NaBiW2O8 [No. 82]
functional: hybrid DFT (HSE06)
computed smallest direct band-gap energy E_g,dir: 4.70 eV
measured: NaBiW2O8 (alloy, I41/a): band gap 3.5 eV (300 K, optical transmission)